Simulation summary

Within r²SCAN, Mo3Te4 (space group R-3) is found to have a V/N of 26 A^3/atom. When it is measured, the volume is 24.94 Å³/atom (293 K, diffraction).
Sc6Sn2O (space group Fm-3m) was studied in r²SCAN, where its V/N equals 20 A^3/atom.
Within r²SCAN, TiNb2C2 (space group C2/c) is found to have a V/N of 13 A^3/atom.
Within r²SCAN, BaSr7Ti8O24 (space group Pm-3m) is found to have a V/N of 12 A^3/atom.
Within r²SCAN, SrTiSi2O7 (space group Cmcm) is found to have a V/N of 12 A^3/atom.
Hf2Te (space group P63/mmc) was studied in r²SCAN, where its V/N equals 24 A^3/atom.
Sc4Pb2O (space group I4/mmm) was studied in GGA-PBEsol, where its V/N equals 20 A^3/atom.
Within r²SCAN, Zr2TaC2 (space group C2/c) is found to have a V/N of 15 A^3/atom.